First-principles data

chalcopyrite BeGeP₂, ε_[001] = +1.5%, uniaxial / GGA-PBEsol / cell length a: 5.154 angstrom / c-axis lattice parameter: 10.55 angstrom / crystal density: 3.404 g/cm^3 / mean distance to the closest neighbouring atom: 2.210 angstrom / min. Ge–1NN distance: 2.338 angstrom / largest Ge–ligand distance in the first coordination shell: 2.338 angstrom
HfMoAs₄ (Cm) / GGA-PBEsol / cell length a: 9.336 angstrom / b-axis lattice constant: 3.356 angstrom / c-axis lattice parameter: 7.841 angstrom / crystal density: 8.876 g/cm^3 / mean distance to the closest neighbouring atom: 2.596 angstrom / lattice parameter β (conventional cell): 119.0 deg
molybdenum diboride (P6₃/mmc), P = 8 GPa / GGA-PBEsol / cell length a: 2.975 angstrom / c-axis lattice parameter: 13.79 angstrom / crystal density: 7.389 g/cm^3 / mean distance to the closest neighbouring atom: 1.916 angstrom; vs lab value: MoB2 (AlB2 type, P6/mmm) at ambient pressure: density 7780 kg/m³
La₂MnRhAl₂ (P2₁/m) / GGA-PBE / cell length a: 7.198 angstrom / b-axis lattice constant: 4.450 angstrom / c-axis lattice parameter: 8.090 angstrom / lattice parameter β (conventional cell): 91.50 deg
La2TiFeO6 (P4/mmm) / GGA-PBEsol / cell length a: 3.873 angstrom / c-axis lattice parameter: 7.625 angstrom / crystal density: 6.934 g/cm^3 / mean distance to the closest neighbouring atom: 2.061 angstrom
WReO₆ (P4cc), P = 2.5 GPa / GGA-PBEsol / cell length a: 5.338 angstrom / c-axis lattice parameter: 7.551 angstrom / crystal density: 7.192 g/cm^3 / mean distance to the closest neighbouring atom: 1.878 angstrom / mean distance between the rhenium site and the 5 closest atoms: 1.875 angstrom
Ru₂AsS (Pmm2) / LDA / cell length a: 2.853 angstrom / b-axis lattice constant: 3.514 angstrom / c-axis lattice parameter: 5.831 angstrom / crystal density: 8.778 g/cm^3 / mean distance to the closest neighbouring atom: 2.374 angstrom
ScCo₃B₂ (P6/mmm), (112̄0) biaxial strain, ε = -0.75% / GGA-PBE / cell length a: 4.877 angstrom / c-axis lattice parameter: 2.935 angstrom / crystal density: 6.642 g/cm^3 / mean distance to the closest neighbouring atom: 2.163 angstrom / min. Co–1NN distance: 2.033 angstrom / largest Co–ligand distance in the first coordination shell: 2.039 angstrom; vs lab value: unstrained ScCo3B2 (P6/mmm): a = 4.889 Å (298 K)
LiPdGa₂ (Fm3̄m), P = 5 GPa / r²SCAN / cell length a: 6.017 angstrom / crystal density: 7.710 g/cm^3 / mean distance to the closest neighbouring atom: 2.605 angstrom / min. Pd–1NN distance: 2.605 angstrom / largest Pd–ligand distance in the first coordination shell: 2.605 angstrom / ΔV/V: -4.419 %; vs lab value: LiPdGa2 (Fm-3m) at ambient pressure: a = 6.055 Å (diffraction)
Cd2SeTe (P3m1), -1% biaxial strain in the (11-20) plane / LDA / cell length a: 4.377 angstrom / c-axis lattice parameter: 7.134 angstrom / crystal density: 5.988 g/cm^3 / mean distance to the closest neighbouring atom: 2.644 angstrom / min. Te–1NN distance: 2.737 angstrom / largest Te–ligand distance in the first coordination shell: 2.773 angstrom
ordered MnS₀.₅Te₀.₅ (R3̄m) / GGA-PBEsol / cell length a: 3.717 angstrom / c-axis lattice parameter: 18.06 angstrom / crystal density: 6.215 g/cm^3 / mean distance to the closest neighbouring atom: 2.531 angstrom
sillimanite (Al₂SiO₅), ε_[001] = +2%, uniaxial / GGA-PBEsol / cell length a: 7.630 angstrom / b-axis lattice constant: 5.778 angstrom / c-axis lattice parameter: 7.668 angstrom / crystal density: 3.184 g/cm^3 / mean distance to the closest neighbouring atom: 1.689 angstrom / min. Si–1NN distance: 1.591 angstrom; vs lab value: Al2SiO5 (sillimanite, Pnma): a = 7.488, b = 7.681 Å (single crystal, 298 K, Pbnm setting, single-crystal X-ray diffraction, on the paper's own axes); unstrained Al2SiO5 (sillimanite, Pnma): density 3.2 g/cm³